B3PW91 predicts that NaCuC2 (P4/mmm) has a calculated band-gap energy of 2.62 eV.
r2SCAN meta-GGA predicts that Ti3Mn (Immm) (external pressure of 4.5 GPa) has a softest optical mode frequency at q = 0 (negative if unstable) of 95.62 cm⁻¹.
DFT (PBEsol) predicts that WMnCrAl (F-43m) has a Debye temperature ΘD from the average sound velocity of 482.9 K.
mBJ predicts that CdHg2SSe2 (Cmc2_1) has a calculated band-gap energy of 0.88 eV.
Experimentally, Nb3In (Pm-3n) at ambient pressure has a band gap of 0 eV (a metal, no gap). HSEsol+SOC gives A15 Nb3In (external pressure of 6 GPa) a calculated band-gap energy of 0.00 eV.
DSH predicts that Ra2YAsO6 (Fm-3m) has a calculated band-gap energy of 6.51 eV.
AM05 gives TiNH (F-43m) a volume per atom of 8.3 A^3/atom.
DFT (PBEsol) gives Cd3Hg2SeTe4 (I-4m2) a volume per atom of 33.1 A^3/atom.
LAK gives BaPdGaSi2 (I4mm) a volume per atom of 21.5 A^3/atom.
DFT (PBEsol) gives Ru2PtIn (I4/mmm) a softest optical mode frequency at q = 0 (negative if unstable) of 143.4 cm⁻¹, a phonon-induced electrical resistivity parallel to the basal plane at 300 K of 19.64 micro-ohm cm, a c-axis resistivity due to electron-phonon scattering at 300 K of 26.46 micro-ohm cm, an electron-phonon coupling constant λ of 0.411 and a 300 K electron mean free path of 4.892 nm.
DFT (PBEsol) gives CdZn5O6 (Pmm2) a volume per atom of 12.4 A^3/atom.
DFT (PBEsol) gives ScAlN2 (P3m1) (+1% biaxial strain in the (11-20) plane) a strain energy per atom of 1.701 meV atom⁻¹ and an average in-plane stress (tensile positive) of 2.393 GPa.
SevenNet-0 (machine-learned potential) predicts that PbSWO6 (P3) has an elastic modulus C44 of 11.32 GPa, a Poisson's ratio (Voigt–Reuss–Hill average) of 0.364, a longitudinal sound velocity vl (polycrystalline) of 2.972 km s⁻¹, a polycrystalline transverse sound velocity of 1.376 km s⁻¹ and a Debye temperature ΘD from the average sound velocity of 184.7 K.
MACE-MPA-0 (machine-learned potential) predicts that TaGe (P-6m2) has a formation energy from the elements of -0.15 eV/atom.
rVV10 predicts that Ti2IClBr4 (Pm) (remark: without LO-TO splitting) has a highest phonon wavenumber at q = 0 (without LO–TO splitting) of 328 cm⁻¹.
HSE06 hybrid DFT predicts that Pd3In2S2 (R-3m) (remark: doubtful: it includes the strain energy of another functional's geometry) has a formation energy from the elements of -0.60 eV/atom.
HSE06 hybrid DFT gives TiTaAl2 (Cmmm) a density of states within about 0.2 eV of the Fermi energy of 0.402 states/eV per atom and a Fermi velocity averaged over the Fermi surface of 6.515 10⁵ m/s.
In the lab, FeS2 (Pnnm) shows a volume of 13.61 Å³/atom (diffraction). mBEEF predicts that marcasite iron(II) disulfide has a volume per atom of 13.4 A^3/atom.
PET-MAD-S 1.6 (machine-learned potential) gives Ra2LaSbO6 (R-3) an elastic modulus C44 of 69.75 GPa, a Poisson's ratio (Voigt–Reuss–Hill average) of 0.313, a longitudinal sound velocity vl (polycrystalline) of 4.861 km s⁻¹, a polycrystalline transverse sound velocity of 2.535 km s⁻¹ and a Debye temperature ΘD from the average sound velocity of 329.6 K.
RPA@r²SCAN gives TiNbSi (I4mm) a formation energy from the elements of -0.42 eV/atom.
Experiment gives SnBi2Te4 (R-3m) a highest zone-centre phonon of 131 cm⁻¹ (single crystal, Raman at 514 nm). GFN1-xTB (tight binding) gives SnBi2Te4 (R-3m) (remark: without LO-TO splitting) a highest phonon wavenumber at q = 0 (without LO–TO splitting) of 201 cm⁻¹.
DFT (PBEsol) predicts that WIrTiAl (F-43m) has a formation energy from the elements of -0.23 eV/atom.
Measurements on Ni2B (I4/mcm) find a volume of 8.82 Å³/atom (diffraction). MACE-MPA-0 (machine-learned potential) gives Ni2B (P-62m) a volume per atom of 8.9 A^3/atom.
DFT (PBEsol) predicts that WVS3Se (P3m1) (+1.5% biaxial strain in the (0001) plane) has a net magnetic moment μ of 0.12 Bohr magnetons per atom.
r2SCAN meta-GGA gives SrAl4O7 (strontium dialuminate) (C2/c) ((001) plane strained biaxially by -1%) a maximum first-shell bond length around strontium of 2.821 Å and an out-of-plane strain normal to (001) of 0.637 %.
r2SCAN meta-GGA gives NbZrCN (R3m) (at the lattice parameters of VZrCN) (remark: without LO-TO splitting) a highest phonon wavenumber at q = 0 (without LO–TO splitting) of 705 cm⁻¹.
DD-r²SCANH gives SrH2SnO2BrCl (Cm) a calculated band-gap energy of 4.82 eV.
PET-OMat-S (machine-learned potential) predicts that Ti2V2CN3 (Cmmm) has a compression modulus of 270 GPa.
HSE06 hybrid DFT predicts that YAlF6 (Fm-3m) ((001) plane strained biaxially by +3%) has a volume per atom of 16.6 A^3/atom.
HSE06 hybrid DFT gives PdNi2AgSn2 (Cmmm) (+0.8% biaxial strain in the (100) plane) (remark: without LO-TO splitting) a highest phonon wavenumber at q = 0 (without LO–TO splitting) of 239 cm⁻¹.
HISS predicts that Mn2Co4Al3In3 (I4/mmm) (remark: doubtful) has a volume per atom of 15.7 A^3/atom.
DFT (PBEsol) gives NaSr2LiCl6 (R3) a Debye temperature ΘD from the average sound velocity of 211.4 K.